First-principles data

Ba3SnO (No. 194) was studied in DFT-HSE06, where its computed direct band gap equals 0.15 eV and its computed electronic band gap E_g with SOC included equals 0.00 eV.
Ra2CaWO6 (No. 225) was studied in r²SCAN+U, where its heat of formation equals -3.01 eV atom⁻¹.
orthorhombic vanadium(III) orthophosphate (No. 63) was studied in DFT-r2SCAN, where its largest local moment equals 1.50 μ_B, its spontaneous magnetization equals 0.00 T and its min(E_non-FM) − E_FM equals -32 meV per magnetic atom. When it is measured, the ordered moment is 0.8 μB (for V, 2 K, neutron powder diffraction).
Within DFT-r2SCAN, Ba8Be24O31 (No. 174) is found to have an incompressibility of 135 GPa.